Computed values

crystal & symmetry & case & method & remark & result & lab value \\
\hline
WSSe & - & freestanding sheet & RPBE & doubtful & electron affinity 4.22 eV & - \\
InSn & P63/mmc, no. 194 & (11-20) biaxial strain, ε = -0.5% & GGA-PBEsol & - & volume 28.1 Å³/atom & - \\
CdSnHg2Se4 & Pmmm, no. 47 & - & PET-MAD-S 1.6 (machine-learned potential) & - & shear modulus (Hill average) 22.42 GPa; Young's modulus (Hill average) 59.90 GPa; Poisson's ratio (Hill average) 0.336; longitudinal speed of sound in a polycrystal 3.348 km/s; transverse speed of sound in a polycrystal 1.665 km/s; elastic Debye temperature 192.0 K & - \\
ScBi2RuO6 & R3, no. 146 & - & GGA-PBE & - & volume 13.4 Å³/atom & - \\
MnSe & P63/mmc, no. 194 & +0.5% uniaxial strain parallel to [0001] & GGA-PBEsol & - & mean transverse strain -0.150 % & - \\
H2O & P42nm, no. 102 & +2.4% uniaxial strain parallel to [001] & DFT-LDA & doubtful & hole mass (harmonic mean over directions) 1.825 m_e & - \\
CsCrP2Te7 & C2, no. 5 & +2% [100] uniaxial strain, lateral dimensions fixed & GGA-PBE & - & mean distance to the nearest neighbour 2.678 Å; shortest distance from Cr to its first shell of neighbours 2.682 Å; longest distance from Cr to its first shell of neighbours 2.765 Å & - \\
PbBr2 & P42/mnm & +0.5% biaxial strain in the (001) plane & GGA-PBEsol & - & volume 37.5 Å³/atom & unstrained PbBr2 (Pnma): volume 30.32 Å³/atom (diffraction) \\
LaNbO4 & Pmn21 & - & GGA-PBEsol & - & formation energy -2.99 eV/atom & - \\
Cd2SSe & P4/mmm, no. 123 & (001) biaxial strain, ε = -1% & GGA-PBEsol & doubtful & density of states within about 0.2 eV of the Fermi level 0.110 states/eV per atom & - \\
PbTiCSn & Pmm2, no. 25 & at a pressure of 1 GPa & DFT-LDA & doubtful & mean Fermi velocity 4.007 10⁵ m/s & - \\
antifluorite Li2Se & - & - & PBE+D3 & without LO-TO splitting & highest zone-center phonon frequency 377 cm-1 & - \\